First-principles data

When Li3AlSiO5 [Cm] is calculated with hybrid DFT (HSE06), the computed minimum direct band gap is 7.56 eV.

We ran optB86b-vdW on Th2ONTe2 [Immm] and found that its mean atomic volume is 23.2 Å3/atom.

We ran DFT (r2SCAN) on Pt9B [P-31m] and found that its computed energy gap is 0.00 eV.

When YFe4B12 [Immm] is calculated with DFT (r2SCAN), the density is 3.99 g/cm3, the energy above the convex hull of competing phases is 617 meV per atom, the cohesive energy per atom is 5.42 eV atom⁻¹ and the DOS(E_F) is 0.27 per eV per atom.

When GdIrSi [Pnma] is calculated with DFT (r2SCAN), the density is 11.51 g/cm3, the energy above the convex hull of competing phases is 10 meV per atom, the cohesive energy per atom is 6.33 eV atom⁻¹ and the DOS(E_F) is 0.33 per eV per atom.

We ran r2SCAN+rVV10 on barium titanium borate (BaTi(BO3)2) [P63/m] and found that its mean atomic volume is 11.9 Å3/atom. In the lab, BaTi(BO3)2 (R-3) shows a volume of 11.92 Å³/atom (diffraction).

We ran DFT-PBE on Heusler Co2MnSi [Fm-3m] and found that its maximum local moment m_max is 2.89 Bohr magnetons, its μ_0M_s is 1.31 T, its abs(P(E_F)) is 100 % and its ferromagnetic stabilization energy relative to the lowest competing magnetic order is 142 meV per magnetic atom. As measured, Co2MnSi (Fm-3m) has an ordered moment of 3.6 μB (L21, for Mn) and a saturation magnetisation of 1.27 T (full Heusler).

We ran PBE0 on α-ferric oxide and found that its computed minimum direct band gap is 4.20 eV and its density is 5.29 g/cm3. As measured, it has a smallest direct gap of 2.58 eV (corundum, photoelectrochemical spectral response) and a density of 5.1 g/cm³ (hematite, natural mineral).

When NaMg4As3 [R-3m] is calculated with DFT (r2SCAN), the computed energy gap is 1.47 eV.

We ran DFT (r2SCAN) on GdPt3P [P4/nmm] and found that its mean atomic volume is 17.7 Å3/atom.

When CuMnO2(OH)2 [Pm] is calculated with r2SCAN+rVV10, the bulk modulus K is 126 GPa.

We ran DFT (r2SCAN) on YAuSi [P63/mmc] and found that its density is 8.40 g/cm3, its energy above the convex hull of competing phases is -29 meV per atom, its cohesive energy per atom is 4.99 eV atom⁻¹ and its DOS(E_F) is 0.44 per eV per atom.

When MnReF6 [R-3] is calculated with r2SCAN+U, the E_form is -2.59 eV atom⁻¹.

When LiCaSb [Pnma] is calculated with DFT-PBE, the mean atomic volume is 24.7 Å3/atom.

When AgBeP [F-43m] is calculated with r2SCAN+rVV10, the E_form is 0.13 eV atom⁻¹.

When Cs2TlPCl6 [Fm-3m] is calculated with hybrid DFT (HSE06), the computed energy gap is 1.66 eV.

We ran DFT (r2SCAN) on Th3Ni3P4 [I-43d] and found that its E_form is -1.21 eV atom⁻¹.

When gadolinium borate (GdBO3) [P21] is calculated with r2SCAN+rVV10 (remark: the magnetic order is undecided), the magnetization M is 1.40 Bohr magnetons per atom. Experiment gives GdBO3 (C2/c) a saturation moment per atom of 1.32 μB (powder, 2 K, magnetisation saturated in 9 T).

When Mn3CuZn [I4mm] is calculated with DFT (r2SCAN), the E_form is -0.09 eV atom⁻¹.

When LiPbBrF2 [P4mm] is calculated with r2SCAN+rVV10, the computed energy gap is 3.92 eV.

We ran r2SCAN+U fit to orders, Monte Carlo on CoF3 [C2/c] and found that its T_N (fit to magnetic configurations) is 371 K. As measured, CoF3 (perovskite) has a Néel temperature of 460 K.

When Dy2RhHg [Fm-3m] is calculated with DFT (r2SCAN), the E_form is -0.69 eV atom⁻¹.

We ran DFT (r2SCAN) on MgHfSn [P63/mmc] and found that its mean atomic volume is 21.1 Å3/atom.

When Mo3S7I4 [R3] is calculated with DFT (r2SCAN), the magnetization M is 0.00 Bohr magnetons per atom.